Computed values

When CaAg₂PuCl₈ (No. 10) is calculated with r2SCAN+U, the average volume per atom is 27.3 Å^3/atom.
When AgNTe2 (Cmmm) is calculated with r2SCAN+rVV10, the average volume per atom is 30.4 Å^3/atom.
When Nd₄BI₃Cl₂ (No. 12) is calculated with r2SCAN+rVV10, the average volume per atom is 32.8 Å^3/atom.
When Rb₂K₃RuO₆ (No. 12) is calculated with r²SCAN, the average volume per atom is 17.6 Å^3/atom.
When Na₂WO₂F₄ (No. 60) is calculated with r²SCAN, the average volume per atom is 13.8 Å^3/atom. When Na2WO2F4 (Pbcn) is measured, the volume is 13.99 Å³/atom (diffraction).
When Ca₂Zn₃Ga (No. 69) is calculated with r²SCAN, the average volume per atom is 21.4 Å^3/atom.
When C₇H₁₇Br₂MnNO₄ (No. 4) is calculated with r2SCAN+rVV10, the average volume per atom is 9.7 Å^3/atom.
When Rb₂BeBr₄ (No. 11) is calculated with r2SCAN+rVV10, the average volume per atom is 31.8 Å^3/atom.